Q: What does GGA-PBEsol give for InH2F in P4/mmm?
A: The average DOS within approximately ±0.2 eV of the Fermi level is 0.068 states/eV per atom.

Q: What does GGA-PBEsol give for Fe in #225?
A: The volume is 9.9 A^3/atom.
Measurements on it find a volume of 11.58 Å³/atom (diffraction).